When ordered Si<sub>0.3</sub>Ge<sub>0.7</sub> (space group R3m) ((0001) biaxial strain, ε = +2%) is calculated with HSE, the computed minimum direct band gap is 0.702 eV, the E<sub>strained</sub> − E<sub>unstrained</sub> is 10.44 meV/atom and the average in-plane normal stress (+ tensile, − compressive) is 3.660 GPa.

We ran mBEEF on Cs2Sn2Cl5I (space group Amm2) (+1% biaxial strain in the (001) plane) and found that its E<sub>strained</sub> − E<sub>unstrained</sub> is 0.962 meV/atom and its average in-plane normal stress (+ tensile, − compressive) is 0.486 GPa.

We ran HSE on Ni<sub>5</sub>In (space group Cmmm) (remark: doubtful: it relaxed to a cell whose proportions differ from the given one's by over 8%) and found that its net spin moment is 0.59 Bohr magnetons per atom.

When LuTaO<sub>4</sub> (space group Cmc2<sub>1</sub>) is calculated with HSE, the computed minimum direct band gap is 5.481 eV, the orientationally averaged effective hole mass (harmonic average) is 1.873 m_0, the polycrystalline shear modulus in the Voigt-Reuss-Hill approximation is 69.97 GPa, the VRH-averaged elastic modulus E is 174.9 GPa, the VRH Poisson's ratio is 0.250 and the aggregate compressional wave velocity V<sub>P</sub> is 4.862 km/s.

We ran LDA on Na<sub>2</sub>CdGeSe<sub>4</sub> (space group I-42m) (remark: doubtful: it includes the strain energy of another functional's geometry) and found that its formation energy per atom is -0.68 eV atom⁻¹.

We ran optB88-vdW on scheelite-type BaWO<sub>4</sub> (P = 1.5 GPa) and found that its computed E<sub>g</sub> is 4.75 eV.

When Ti<sub>2</sub>ZnIn (space group P4/mmm) is calculated with HSEsol, the elastic Debye temperature θ<sub>D</sub> is 391.8 K.

When bcc Na ((111) biaxial strain, ε = -2.25%) is calculated with r²SCAN+D3(BJ)-ATM (remark: doubtful: the k-mesh, or the interpolation on it, may be too coarse), the E<sub>strained</sub> − E<sub>unstrained</sub> is 1.697 meV/atom.

We ran r²SCAN+D3(BJ) on HP3-SiS<sub>2</sub> (remark: without LO-TO splitting) and found that its top zone-centre optical mode is 553 cm-1. Measurements on SiS2 (bulk chain structure of edge-sharing tetrahedra, Ibam) find a highest zone-centre phonon of 630 cm⁻¹ (Raman).

We ran LAK on wurtz-stannite AgCd<sub>2</sub>GaSe<sub>4</sub> (remark: doubtful: it includes the strain energy of another functional's geometry) and found that its formation energy per atom is -0.70 eV atom⁻¹.

We ran r²SCAN on HfAuCu<sub>4</sub> (space group F-43m) ((001) biaxial strain, ε = -1%) and found that its atomic volume is 13.5 Å³ per atom.

We ran r²SCAN+D3(BJ) on AgScSnO4 (space group I-4) and found that its lowest ω<sub>opt</sub>(Γ) (< 0 if imaginary) is 57.06 cm-1, its ⟨ε<sub>∞</sub>⟩ is 3.444 and its mean long-wavelength refractive index is 1.856.